Q: What does MACE-MPA-0 (machine-learned potential) give for CuInO (space group P4_222)?
A: The cell volume per atom is 18.7 Å3/atom.

Q: What does DFT-LDA give for MgO (space group P42/mnm)?
A: The cell volume per atom is 12.0 Å3/atom.
In experiments on MgO (Fm-3m), the volume is 9.35 Å³/atom (300 K, diffraction).

Task: estimate the SevenNet-0 (machine-learned potential) result for Si5Ge3 (space group P-43m) (at 2 gigapascals).
Answer: cell volume per atom 21.0 Å3/atom

Task: estimate the PBE+U result for V2In2Rb2O7 (space group P-31m).
Answer: cell volume per atom 14.8 Å3/atom

Task: estimate the GGA-PBEsol result for Al2GaN3 (space group P3m1) (biaxially strained by +2% in the (11-20) plane).
Answer: cell volume per atom 11.1 Å3/atom

Q: What does SevenNet-l3i5 (machine-learned potential) give for Pb2SSe (space group P4/mmm)?
A: The cell volume per atom is 28.6 Å3/atom.

Task: estimate the GGA-PBEsol result for TiTlCsCl6 (space group P3m1).
Answer: cell volume per atom 27.8 Å3/atom

Q: What does MEAM (force field) give for hexagonal close-packed Rh (at 6 gigapascals)?
A: The cell volume per atom is 13.4 Å3/atom.
Measurements on Rh (Fm-3m) at ambient pressure find a volume of 13.75 Å³/atom (diffraction).

Q: What does SevenNet-0 (machine-learned potential) give for hexagonal MoP (biaxially strained by +1% in the (0001) plane)?
A: The cell volume per atom is 14.7 Å3/atom.
Experiment gives unstrained MoP (P-6m2) a volume of 14.35 Å³/atom (diffraction).

Q: What does PET-OMat-S (machine-learned potential) give for VNbTa (space group Imma) (biaxially strained by -2.25% in the (001) plane)?
A: The cell volume per atom is 16.8 Å3/atom.

Q: What does GGA-PBE give for Te2MoO9 (space group P-3m1) (at 15 GPa)?
A: The cell volume per atom is 12.9 Å3/atom.

Q: What does GGA-PBEsol give for Ca2Na3Cl7 (space group I4/mmm)?
A: The cell volume per atom is 28.5 Å3/atom.